Computed values

| formula | space group | case | method | result | expt. |
|---|---|---|---|---|---|
| CaLaPt<sub>4</sub>Sn<sub>2</sub> | P-6m2 | Pb substitutional on Sn (Pb<sub>Sn</sub>), 1-in-8 replacement | r2SCAN | lattice constant a 4.588 Å; lattice constant c 9.353 Å; mean distance from the doped site to its 6 nearest neighbours 2.834 Å; change in volume per atom 0.243 % | - |
| KLa<sub>2</sub>TaO<sub>6</sub> | R3 | - | r2SCAN | lattice constant a 6.092 Å; lattice constant c 14.43 Å | - |
| Ge<sub>2</sub>PtSe<sub>2</sub>Te<sub>2</sub> | - | Ga substitutional on Ge (Ga<sub>Ge</sub>) in a sheet, 1-in-10 replacement | r2SCAN | lattice constant a 3.824 Å; lattice constant b 11.46 Å; height between the outermost atoms 6.286 Å; mean distance from the doped site to its 4 nearest neighbours 2.547 Å; change in area per atom 0.376 % | - |
| RuNi<sub>5</sub> | Amm2 | - | r2SCAN | lattice constant a 4.094 Å; lattice constant b 2.514 Å; lattice constant c 13.04 Å; density 9.761 g/cm³; mean distance to the nearest neighbour 2.467 Å; mean distance from Ni to its 12 nearest neighbours 2.506 Å | - |
| MgCd3S2Se2 | R3m | Na substituting for Mg, 1 in 4 | r2SCAN | lattice constant a 4.212 Å; lattice constant c 41.69 Å; mean distance from the doped site to its 4 nearest neighbours 2.692 Å; change in volume per atom 1.053 % | - |
| PdAg5Sn2 | P3m1 | - | r2SCAN | lattice constant a 3.104 Å; lattice constant c 18.30 Å | - |
| Au5Sn | R32 | - | r2SCAN | lattice constant a 5.114 Å; lattice constant c 14.62 Å | a = 5.092, c = 14.333 Å (diffraction) |
| InGa2AlAs4 | Amm2 | Zn substituting for Al, 1 in 4 | r2SCAN | lattice constant a 4.075 Å; lattice constant b 8.173 Å; lattice constant c 11.58 Å; mean distance from the doped site to its 4 nearest neighbours 2.468 Å; change in volume per atom -0.302 % | - |
| Ti<sub>2</sub>Sn<sub>2</sub>SSe<sub>7</sub> | Cm | - | r2SCAN+D3(BJ) | lattice constant a 11.98 Å; lattice constant b 7.319 Å; lattice constant c 6.533 Å; density 5.323 g/cm³; mean distance to the nearest neighbour 2.560 Å; β of the conventional cell 90.94 ° | - |
| In3AlAs2Sb2 | Pmm2 | Si substituting for As (next to 4 In), 1 in 8 | r2SCAN | lattice constant a 4.346 Å; lattice constant b 4.413 Å; lattice constant c 12.56 Å; mean distance from the doped site to its 4 nearest neighbours 2.575 Å; change in volume per atom -0.286 % | - |
| BaLaFeNbO6 | I-4 | N substituting for O (6-fold site), 1 in 24 | r2SCAN | lattice constant a 5.665 Å; lattice constant c 8.211 Å; mean distance from the doped site to its 2 nearest neighbours 1.964 Å; change in volume per atom 0.555 % | - |
| CoRu<sub>3</sub>GeSi<sub>3</sub> | R3 | - | PBEsol | lattice constant a 6.565 Å; lattice constant c 8.183 Å; density 8.464 g/cm³; mean distance to the nearest neighbour 2.372 Å; mean distance from Ru to its 13 nearest neighbours 2.677 Å | - |